How well do first-principles methods describe Mn3Ni2Si (Fd-3m)?

Lattice constant a
- calculated, PBE: 10.67 Å
- calculated, PBEsol: 10.51 Å
- lab: 10.756 Å (polycrystal, powder X-ray diffraction)